Calculated properties

Task: estimate the r2SCAN result for alpha-Al2O3 (R-3c).
Answer: shear modulus 165 GPa and Young's modulus 407 GPa
Experiment gives it a shear modulus of 162 GPa (corundum) and a Young's modulus of 400 GPa (corundum).

Q: What does r2SCAN+U give for MoF₃ (molybdenum trifluoride) (Cmcm)?
A: The volume is 17.3 Å³/atom.
Experimentally, MoF3 (Pm-3m) has a volume of 14.81 Å³/atom (diffraction).

Task: estimate the r2SCAN+rVV10 result for the lithium magnesium arsenide Li₂MgAs₂ (P6₃mc).
Answer: energy of formation -0.60 eV/atom

Task: estimate the r2SCAN result for the (114) facet of BaCuTeF (P4/nmm).
Answer: surface energy 0.45 J/m2

Task: estimate the r2SCAN+U+rVV10 result for Bi2CoSnO6 (Pc).
Answer: largest atomic moment 2.61 μB, magnetisation 0.00 T and lead of parallel spins over the best other order -4 meV per magnetic atom

Q: What does r2SCAN give for the barium gadolinium oxide BaGdO (P2₁/m) (remark: the magnetic order is undecided)?
A: The net moment is 0.00 μB/atom.

Task: estimate the r2SCAN result for the thallium molybdenum oxide Tl₂MoO₆ (P2/c).
Answer: net moment 0.00 μB/atom

Task: estimate the HSE06 result for HfS₂ (hafnium disulfide) (P6₃/mmc).
Answer: computed least direct gap 1.78 eV